At the HSE06@PBE level, a neutral Si-on-Ge antisite (site 3 of 6) in Ge3Si4 (Cm, No. 8) (42 atoms/cell) shows a calculated widest gap near the Fermi level of 0.956 eV and a calculated gap between filled and empty levels of 0.956 eV. According to PBEsol0, a neutral S vacancy defect (site 1 of 2) in K5RbS6 (Amm2, No. 38) (36 atoms/cell) has a calculated widest gap near the Fermi level of 3.254 eV and a calculated gap between filled and empty levels of 3.254 eV. At the HSE06 hybrid DFT level, a neutral S vacancy defect in Li2Be2GeS (P4mm, No. 99) (24 atoms/cell) shows a calculated widest gap near the Fermi level of 0.448 eV and a calculated gap between filled and empty levels of 0.448 eV. According to HSE06 hybrid DFT, InGaS3 (R3c) has a calculated widest gap near the Fermi level of 1.113 eV and a calculated gap between filled and empty levels of 1.113 eV. When InGaS3 (P61) is measured, the band gap is 2.73 eV (imaging spectroscopic ellipsometry). At the r2SCAN meta-GGA level, O at the N position (next to 3 Si) in ordered Ge1.5Si1.5N4 (P-6, No. 174) (1/16 substitution) shows a calculated widest gap near the Fermi level of 3.129 eV and a calculated gap between filled and empty levels of 0.000 eV. At the revTPSS level, a neutral As-on-B antisite (next to 6 B) in B6As (R-3m) (56-atom cell) shows a calculated widest gap near the Fermi level of 1.245 eV and a calculated gap between filled and empty levels of 0.021 eV. Measurements on undoped B6As (R-3m) find a band gap of 3.47 eV. At the HSE06 hybrid DFT level, BiCuSeO (P4/nmm, No. 129) shows a calculated widest gap near the Fermi level of 1.105 eV and a calculated gap between filled and empty levels of 1.105 eV. As measured, it has a band gap of 0.8 eV (ZrSiCuAs type, indirect). At the PBE0@PBE level, ordered Ge0.5Si0.5O2 (Cmmm, No. 65) shows a calculated widest gap near the Fermi level of 5.955 eV and a calculated gap between filled and empty levels of 5.955 eV. According to vdW-DF-cx, As at the S position (site 1 of 6) in CdZn5S6 (P3m1, No. 156) (1/18 substitution) has a calculated widest gap near the Fermi level of 1.717 eV and a calculated gap between filled and empty levels of 0.000 eV. According to r2SCAN meta-GGA, a neutral Ga vacancy defect (site 1 of 3) in ordered Ga0.5Al0.5N (Cm, No. 8) (36 atoms/cell) has a calculated widest gap near the Fermi level of 2.141 eV and a calculated gap between filled and empty levels of 0.440 eV. According to vdW-DF-cx, Cd at the Ga position (site 1 of 3) in ordered In0.25Ga0.75N (P3m1, No. 156) (1/12 substitution) has a calculated widest gap near the Fermi level of 0.657 eV and a calculated gap between filled and empty levels of 0.000 eV. Experimentally, In0.25Ga0.75N (alloy, wurtzite, P63mc) has a band gap of 2.71 eV (film, spectroscopic ellipsometry). According to r2SCAN+D3(BJ)-ATM, a substitutional Si atom (site 2 of 2) in 4H-germanium (1/32 substitution) has a calculated widest gap near the Fermi level of 0.319 eV and a calculated gap between filled and empty levels of 0.319 eV.